DFT results

Q: What does HSE06+D3 give for cubic potassium metatantalate (KTaO3) (space group Pm-3m)?
A: The V/N is 12 Å^3/atom.
Measurements on it find a volume of 12.69 Å³/atom (298 K, diffraction).